{"compound": "PdAg₂Sn intermetallic", "space_group": "Fm3̄m", "method": "LAK", "formation energy from the elements [eV/atom]": 0.01}
{"compound": "niobium titanium carbide (Nb₂TiC₃)", "space_group": "P3̄m1", "method": "r²SCAN", "phonon-limited basal-plane resistivity at 300 K [μΩ-cm]": 23.36, "c-axis electron-phonon resistivity at 300 K [μΩ-cm]": 21.89, "λ_ep": 0.731, "300 K electron mean free path [nm]": 4.302}
{"compound": "B3 BeSe", "system": "+1.5% axial strain in the [111] direction", "method": "PBEsol", "E_strained − E_unstrained [meV per atom]": 1.768, "uniaxial stress (tension positive) [GPa]": 2.299}
{"compound": "beryllium zinc sulfide (BeZnS₂)", "space_group": "P4̄m2", "method": "PBEsol", "elastic tensor component C13 [GPa]": 67.48, "elastic tensor component C33 [GPa]": 133.6, "elastic tensor component C44 [GPa]": 60.67, "ν (Hill average)": 0.275, "polycrystalline longitudinal elastic wave velocity v_l [km s⁻¹]": 6.580, "v_t (polycrystal) [km s⁻¹]": 3.667}
{"compound": "NaCl-type YSe", "method": "PBEsol", "λ_ep": 0.779, "300 K electron mean free path [nm]": 3.616}
{"compound": "zinc-blende GaP", "space_group": "F-43m", "measured": "electron mobility = 200 cm²/(V s) (zincblende, 300 K, donor density about 1e15 cm-3), hole mobility = 150 cm²/(V s) (298 K)", "method": "PBEsol on HSE06 bands + SOC", "electron mobility averaged over all directions at 300 K [cm² V⁻¹ s⁻¹]": 279.2, "electron mobility at 300 K averaged over directions in the strained plane [cm² V⁻¹ s⁻¹]": 279.2, "μ_n (300 K, normal to strain plane) [cm² V⁻¹ s⁻¹]": 279.2, "orientation-averaged mobility of holes at 300 K [cm² V⁻¹ s⁻¹]": 240.2, "mean in-plane hole mobility at 300 K (plane of strain) [cm² V⁻¹ s⁻¹]": 240.2, "μ_h (300 K, perpendicular to the strained plane) [cm² V⁻¹ s⁻¹]": 240.2}
{"compound": "zinc-blende InP", "system": "at a pressure of 2 GPa", "measured": "InP (F-43m) at ambient pressure: volume = 25.03 Å³/atom (diffraction)", "method": "Vashishta (force field)", "cell volume per atom [Å³ per atom]": 24.6}
{"compound": "Nb3Sb", "space_group": "Pm-3n", "measured": "volume = 18.19 Å³/atom (diffraction)", "method": "r²SCAN", "cell volume per atom [Å³ per atom]": 18.4}
{"compound": "PtCu2Al", "space_group": "Fm-3m", "method": "r²SCAN", "ρ_calc [g/cm3]": 11.08, "⟨d_NN⟩ [Å]": 2.571, "unit-cell parameter a [Å]": 5.937, "average distance from the Pt site to its 8 nearest neighbors [Å]": 2.571}
{"compound": "alpha-B", "space_group": "R3̄m", "system": "(101̄0) in-plane biaxial strain of -1.6%", "measured": "unstrained B (β-rhombohedral, R-3m): hole mass = 1.8 m_e", "method": "r²SCAN", "hole eff. mass (directional harmonic avg.) [m_0]": 0.260}
{"compound": "antifluorite Na₂Te", "system": "-2% axial strain in the [001] direction", "method": "PBE", "E_strained − E_unstrained [meV per atom]": 1.324, "uniaxial stress (tension positive) [GPa]": -0.540}
{"compound": "molybdenum aluminum nitride (MoAlN₂)", "space_group": "P3m1", "method": "PET-OMat-S (machine-learned potential)", "bulk elastic modulus [GPa]": 210}